Computed values

3R-moly disulfide, two-dimensional structure, 2-layer-thick film by LDA (remark: doubtful) -> valence band maximum below the vacuum level 5.64 eV [measured: MoS2 (2H monolayer, P63/mmc): ionisation energy 6.02 eV (monolayer, UPS)]
zinc-blende ZnSe(110) surface, 10.1 Å thin film by HSE06@PBE -> valence band maximum below the vacuum level 6.38 eV [measured: ionisation energy 6.82 eV ((110) face, photothreshold)]
ordered Zr0.5Hf0.5O2(001) surface (P2/c, no. 13), 7.9 Å thin film by HSE06@PBE -> valence band maximum below the vacuum level 7.15 eV
ZrGeTe4(110) surface (Cmc21, no. 36), 11.5 Å thin film by r2SCAN -> valence band maximum below the vacuum level 4.88 eV
Rb2ClI (P4/mmm), (110) surface, 8.8 Å film by revPBE+D3(BJ) -> valence band maximum below the vacuum level 4.75 eV
HfO2 (P42/nmc), (100) surface, 8.9 Å film by PBEsol -> valence band maximum below the vacuum level 5.11 eV
Hf4P2Se3SCl2, sheet by PBEsol (remark: doubtful) -> valence band maximum below the vacuum level 5.32 eV
ZrSnS4 (P2/m), sheet, 1 layer by r2SCAN -> valence band maximum below the vacuum level 6.86 eV
AlBP2(010) surface (Cm, no. 8), 6.6 Å thin film by PBEsol -> valence band maximum below the vacuum level 5.25 eV
GeBi2Te4 (R-3m, no. 166), two-dimensional structure, layer number N = 1 by r2SCAN+rVV10 -> valence band maximum below the vacuum level 5.39 eV
PbS, sheet by HSE06 (remark: doubtful) -> valence band maximum below the vacuum level 7.44 eV
diantimony tritelluride (Sb2Te3), two-dimensional structure by PBE -> valence band maximum below the vacuum level 4.94 eV
chalcopyrite magnesium silicon arsenide(110) surface, 6.3 Å thin film by r2SCAN -> valence band maximum below the vacuum level 5.30 eV
GaAl3PAs3(11-20) surface (R3m, no. 160), 10.0 Å thin film by PBE -> valence band maximum below the vacuum level 5.29 eV
Ga2S2Se (Imm2), (100) surface, 7.5 Å film by LDA -> valence band maximum below the vacuum level 6.10 eV
ordered Mg0.5Zn0.5O(11-20) surface (P-6m2, no. 187), 5.2 Å thin film by HSE06@PBE -> valence band maximum below the vacuum level 6.19 eV
ordered MoTe0.5S1.5 (Cm, no. 8), two-dimensional structure, layer number N = 1 by r2SCAN+rVV10 (remark: doubtful) -> valence band maximum below the vacuum level 5.22 eV
NbVO5(010) surface (Cm, no. 8), 9.2 Å thin film by r2SCAN -> valence band maximum below the vacuum level 7.01 eV
MgCdZn2S4(11-20) surface (P3m1, no. 156), 3.9 Å thin film by PBE+D3(BJ) -> valence band maximum below the vacuum level 6.33 eV
TaNbO5(010) surface (P21/m, no. 11), 5.8 Å thin film by HSE06@PBE -> valence band maximum below the vacuum level 7.44 eV
ordered Mg0.5Hg0.5O(11-20) surface (P3m1, no. 156), 5.1 Å thin film by PBE -> valence band maximum below the vacuum level 5.15 eV
B2NP(11-20) surface (R3m, no. 160), 8.7 Å thin film by PBE -> valence band maximum below the vacuum level 4.86 eV
β-trigermanium tetranitride(0001) surface (P63/m, no. 176), 4.6 Å thin film by PBE -> valence band maximum below the vacuum level 6.06 eV
orthorhombic indium(II) sulfide(001) surface, 7.9 Å thin film by PBE+D4 -> valence band maximum below the vacuum level 5.53 eV